First-principles data

compound & symmetry & case & functional & remark & result & lab value \\
\hline
YVO4 & P4/nbm & - & PET-OMat-S (machine-learned potential) & - & directionally averaged lattice thermal conductivity κ$_L$ at 300 K 4.316 W m-1 K-1; κ$_{lat}$ ⊥ c at 300 K 4.056 W m-1 K-1; c-axis lattice thermal conductivity at 300 K 4.836 W m-1 K-1; direction-averaged lattice contribution to the thermal conductivity at 300 K with every element isotopically pure 4.320 W m-1 K-1 & YVO4 (I41/amd): thermal conductivity = 9.5 W/(m K) (single crystal, along c, undoped, approximate literature average), thermal conductivity = 8.9 W/(m K) (in the basal plane, 295 K, quasi-one-dimensional flash method), thermal conductivity = 12.1 W/(m K) (along c, 295 K, quasi-one-dimensional flash method) \\
orthorhombic ordered In$_{0.5}$Al$_{0.5}$Sb & Pmm2 & - & PET-MAD-S 1.6 (machine-learned potential) & - & directionally averaged lattice thermal conductivity κ$_L$ at 300 K 10.47 W m-1 K-1; direction-averaged lattice contribution to the thermal conductivity at 300 K with every element isotopically pure 10.55 W m-1 K-1 & - \\
MgSn2O5 & Cmcm & - & PET-OMat-S+D3(BJ) (machine-learned potential) & - & directionally averaged lattice thermal conductivity κ$_L$ at 300 K 8.073 W m-1 K-1; direction-averaged lattice contribution to the thermal conductivity at 300 K with every element isotopically pure 8.164 W m-1 K-1 & - \\
wurtzite beryllium telluride & - & - & PET-OMat-S (machine-learned potential) & - & directionally averaged lattice thermal conductivity κ$_L$ at 300 K 61.33 W m-1 K-1; κ$_{lat}$ ⊥ c at 300 K 62.44 W m-1 K-1; c-axis lattice thermal conductivity at 300 K 59.10 W m-1 K-1; direction-averaged lattice contribution to the thermal conductivity at 300 K with every element isotopically pure 118.1 W m-1 K-1 & - \\
Cd2Zn3S5 & Imm2 & - & PET-OMAD-S (machine-learned potential) & - & directionally averaged lattice thermal conductivity κ$_L$ at 300 K 11.22 W m-1 K-1; direction-averaged lattice contribution to the thermal conductivity at 300 K with every element isotopically pure 11.81 W m-1 K-1 & - \\
MgAl2O4 spinel & Fd-3m & -3% uniaxial strain along [111] & PET-OMat-S (machine-learned potential) & - & directionally averaged lattice thermal conductivity κ$_L$ at 300 K 32.40 W m-1 K-1; κ$_{lat}$ ⊥ c at 300 K 31.49 W m-1 K-1; c-axis lattice thermal conductivity at 300 K 34.22 W m-1 K-1; direction-averaged lattice contribution to the thermal conductivity at 300 K with every element isotopically pure 32.81 W m-1 K-1 & unstrained MgAl2O4 (Fd-3m): thermal conductivity = 15 W/(m K) (ceramic); unstrained MgAl2O4 (spinel, Fd-3m): thermal conductivity = 14.6 W/(m K) (300 K) \\
tetragonal AlBN$_2$ & P$\bar{4}$m2 & - & PET-MAD-S 1.6 (machine-learned potential) & - & directionally averaged lattice thermal conductivity κ$_L$ at 300 K 139.2 W m-1 K-1; κ$_{lat}$ ⊥ c at 300 K 159.6 W m-1 K-1; c-axis lattice thermal conductivity at 300 K 98.54 W m-1 K-1; direction-averaged lattice contribution to the thermal conductivity at 300 K with every element isotopically pure 143.4 W m-1 K-1 & - \\
trigonal Mg$_2$CdO$_3$ & P$\bar{3}$m1 & under an applied pressure of 6 GPa & PET-OMat-S (machine-learned potential) & - & directionally averaged lattice thermal conductivity κ$_L$ at 300 K 10.28 W m-1 K-1; κ$_{lat}$ ⊥ c at 300 K 11.42 W m-1 K-1; c-axis lattice thermal conductivity at 300 K 8.009 W m-1 K-1; direction-averaged lattice contribution to the thermal conductivity at 300 K with every element isotopically pure 10.64 W m-1 K-1 & - \\
rhombohedral ordered Cd$_{0.2}$Hg$_{0.4}$Zn$_{0.4}$S & R3m & - & DFT-PBEsol & doubtful: two programs disagree under PBEsol & directionally averaged lattice thermal conductivity κ$_L$ at 300 K 1.847 W m-1 K-1; c-axis lattice thermal conductivity at 300 K 0.844 W m-1 K-1; direction-averaged lattice contribution to the thermal conductivity at 300 K with every element isotopically pure 1.877 W m-1 K-1 & - \\
orthorhombic B$_3$N$_2$P & C222 & under an applied pressure of 3 GPa & PET-MAD-S 1.6 (machine-learned potential) & - & directionally averaged lattice thermal conductivity κ$_L$ at 300 K 67.42 W m-1 K-1; direction-averaged lattice contribution to the thermal conductivity at 300 K with every element isotopically pure 70.36 W m-1 K-1 & - \\
fluorite CdF2 & Fm-3m & -1.5% uniaxial strain along [111] & DFT-r2SCAN & doubtful: two programs disagree under PBEsol & directionally averaged lattice thermal conductivity κ$_L$ at 300 K 5.210 W m-1 K-1; κ$_{lat}$ ⊥ c at 300 K 5.051 W m-1 K-1; c-axis lattice thermal conductivity at 300 K 5.526 W m-1 K-1; direction-averaged lattice contribution to the thermal conductivity at 300 K with every element isotopically pure 5.229 W m-1 K-1 & unstrained CdF2 (Fm-3m): thermal conductivity = 4.4 W/(m K) (300 K, steady-state longitudinal heat flow) \\
orthorhombic Na$_2$O (sodium monoxide) & Pnma & - & DFT-r2SCAN & - & directionally averaged lattice thermal conductivity κ$_L$ at 300 K 1.999 W m-1 K-1; direction-averaged lattice contribution to the thermal conductivity at 300 K with every element isotopically pure 2.000 W m-1 K-1 & - \\
zinc blende germanium carbide & F$\bar{4}$3m & - & PET-OMat-S (machine-learned potential) & - & directionally averaged lattice thermal conductivity κ$_L$ at 300 K 222.2 W m-1 K-1; direction-averaged lattice contribution to the thermal conductivity at 300 K with every element isotopically pure 773.8 W m-1 K-1 & - \\
hexagonal InGa$_2$P$_3$ & P6$_3$mc & - & PET-OMAD-S (machine-learned potential) & - & directionally averaged lattice thermal conductivity κ$_L$ at 300 K 35.50 W m-1 K-1; κ$_{lat}$ ⊥ c at 300 K 38.94 W m-1 K-1; c-axis lattice thermal conductivity at 300 K 28.62 W m-1 K-1; direction-averaged lattice contribution to the thermal conductivity at 300 K with every element isotopically pure 36.93 W m-1 K-1 & - \\
orthorhombic Li$_2$GeO$_3$ (lithium metagermanate) & Cmc2$_1$ & - & PET-MAD-S 1.6 (machine-learned potential) & - & directionally averaged lattice thermal conductivity κ$_L$ at 300 K 12.86 W m-1 K-1; direction-averaged lattice contribution to the thermal conductivity at 300 K with every element isotopically pure 13.24 W m-1 K-1 & - \\
cubic B$_4$SbAs$_3$ & P$\bar{4}$3m & - & DFT-PBEsol & - & directionally averaged lattice thermal conductivity κ$_L$ at 300 K 313.7 W m-1 K-1; direction-averaged lattice contribution to the thermal conductivity at 300 K with every element isotopically pure 366.5 W m-1 K-1 & - \\